| formula | symmetry | case | functional | remark | result | lab value |
|---|---|---|---|---|---|---|
| L12 PtNi3 | Pm-3m | - | AM05 | - | net magnetic moment μ 0.6 Bohr magnetons per atom | saturation moment per atom = 0.38 μB (Cu3Au type (L1_2), ordered, annealed, ordered; extrapolated to 0 K) |
| MoS2 (molybdenum disulfide) | - | sheet, uniaxial Δa/a0 = +3% at fixed transverse dimensions, with a the shortest lattice vector | DFT (PBEsol) | - | lowest zone-centre optic mode frequency (negative when imaginary) 279.9 cm-1 | - |
| alpha-quartz germanium dioxide | - | biaxial ε∥ = +2%, (10-10) plane | PET-OMat-S (machine-learned potential) | - | ΔE vs. the undeformed cell 3.198 meV/atom; ⟨σ∥⟩ (tension positive) 1.740 GPa | - |
| alpha-tungsten trioxide | P4/nmm | biaxial ε∥ = -1.5%, (110) plane | DFT (PBE) | - | ΔE vs. the undeformed cell 9.779 meV/atom; ⟨σ∥⟩ (tension positive) -7.235 GPa | - |
| SiSn | P-3m1 | - | DFT (PBE) | - | C33 108.8 GPa; C44 24.18 GPa | - |
| PtS2 | P-3m1 | -1% uniaxial strain along [11-20] | MACE-MPA-0+D3(BJ) (machine-learned potential) | doubtful: it relaxed to a cell whose proportions differ from the given one's by over 8%; without LO-TO splitting | highest phonon wavenumber at q = 0 (without LO–TO splitting) 326 cm-1 | PtS2 (P-3m1): highest zone-centre phonon = 343 cm⁻¹ (film, Raman) |
| pyrite-type ZnSe2 | Pa-3 | - | PBE0@PBE | - | computed minimum direct energy gap 2.457 eV | - |
| ordered Sn0.125Si0.875 | P3m1 | biaxial ε∥ = +1%, (0001) plane | optB88-vdW | - | mean density of states in a window of roughly ±0.2 eV centred on EF 0.079 states/eV per atom | - |
| ordered In0.5Ga0.5S | P63mc | biaxial ε∥ = -1.5%, (0001) plane | PBE+D3(BJ) | - | computed minimum direct energy gap 1.316 eV | - |
| Hf3VCN3 | Amm2 | - | DFT (PBEsol) | - | net magnetic moment μ 0.1 Bohr magnetons per atom | - |
| wurtzite CdS | P63mc | +1.5% biaxial strain in the (0001) plane, other dimensions held | HSE06 hybrid DFT | - | computed minimum direct energy gap 2.067 eV | unstrained CdS (P63mc): band gap = 2.4 eV (295 K) |
| NbP (niobium phosphide) | I41md | biaxial ε∥ = +1.6%, (001) plane | PET-OMAD-S (machine-learned potential) | - | ΔE vs. the undeformed cell 7.960 meV/atom; ⟨σ∥⟩ (tension positive) 5.118 GPa | - |
| InSbTe3 | C2/m | - | PBE+D3(BJ) | - | atomic volume 31 Å³ per atom | - |
| 3C-silicon carbide | F-43m | biaxial ε∥ = -0.5%, (001) plane | Tersoff (force field) | - | atomic volume 10 Å³ per atom | unstrained SiC (F-43m): volume = 10.35 Å³/atom (diffraction) |
| ReMoSe3S | - | sheet, uniaxially strained by +2.4% along a shortest lattice vector | DFT (PBEsol) | - | lateral strain ε_lat (in-plane) -0.506 % | - |
| PtCo3GeSi3 | R3 | ε_biax = +2.4% in the (0001) plane, all other strains zero | PET-MAD-S 1.6 (machine-learned potential) | - | ΔE vs. the undeformed cell 13.59 meV/atom; ⟨σ∥⟩ (tension positive) 6.807 GPa | - |
| Al2CS | P3m1 | - | HSE06 hybrid DFT | - | computed electronic band gap 2.5 eV | - |
| SnBa2GeS4 | - | sheet | HSE06@PBE | - | computed electronic band gap 0.8 eV | - |
| TaVO4 | Cmc21 | - | revTPSS | doubtful: it includes the strain energy of another functional's geometry | formation energy from the elements -2.4 eV atom⁻¹ | - |
| Sn2CdMgO6 | R3 | biaxial ε∥ = +2%, (0001) plane | HSE06@PBE | - | computed minimum direct energy gap 2.979 eV | - |
| ordered Ga0.5Al1.5O3 | R-3 | uniaxial strain ε = +1.5% along [0001] | DFT (PBE) | - | computed electronic band gap 4.6 eV | Ga0.5Al1.5O3 (alloy, R-3c): band gap = 7.88 eV (film, XPS energy-loss onset) |
| ordered Si0.75Ge0.25 | P-4m2 | - | PET-OMAD-S (machine-learned potential) | - | atomic volume 21 Å³ per atom | - |
| GaTlNi4Mn2 | R-3m | - | MACE-MPA-0 (machine-learned potential) | - | formation energy from the elements -0.1 eV atom⁻¹ | - |
| Ge3Si3N8 | Cc | +1.2% biaxial strain in the (001) plane | HSE06@PBE | - | computed electronic band gap 4.4 eV | - |
| NiFe2 | I4/mmm | - | DFT (PBEsol) | - | atomic volume 11 Å³ per atom | - |
| Al6Ca4O12S | I-43m | - | DFT (PBE) | - | νH 0.345; aggregate compressional wave velocity VP 7.344 km s⁻¹; transverse sound velocity vt of the polycrystalline aggregate 3.575 km s⁻¹; θD from the mean sound velocity 471.1 K | - |
| ZrSeTe | - | sheet, fixed MoSeTe cell | PW91 | doubtful | work function 4.4 eV | - |
| stishovite (silica) | - | pressurized to 9 GPa | DFT (PBEsol) | - | computed electronic band gap 5.6 eV | SiO2 (P42/mnm) at ambient pressure: optical gap = 8.75 eV (single crystal, 290 K, optical absorption threshold) |
| PbGa2CdO6 | R-3 | pressurized to 3 GPa | PET-OMat-S (machine-learned potential) | - | atomic volume 13 Å³ per atom | - |
| AgCo | P-6m2 | - | PET-OMat-S (machine-learned potential) | - | atomic volume 15 Å³ per atom | - |
| Ti2Nb2VN5 | R3m | +1% biaxial strain in the (0001) plane | DFT-LDA | - | mean density of states in a window of roughly ±0.2 eV centred on EF 0.487 states/eV per atom; ΔE vs. the undeformed cell 3.054 meV/atom; ⟨σ∥⟩ (tension positive) 5.127 GPa | - |
| AuCu3-type YIn3 | Pm-3m | - | DFT-LDA | - | atomic volume 23 Å³ per atom | volume = 24.33 Å³/atom (diffraction) |